NdCuS2 (P21/c): theory against experiment

Volume
- calculated, HSE06: 19.99 Å³/atom
- calculated, r²SCAN+rVV10: 19.64 Å³/atom
- calculated, PBE: 20.13 Å³/atom
- calculated, r2SCAN: 19.93 Å³/atom
- experiment: 19.83 Å³/atom (diffraction)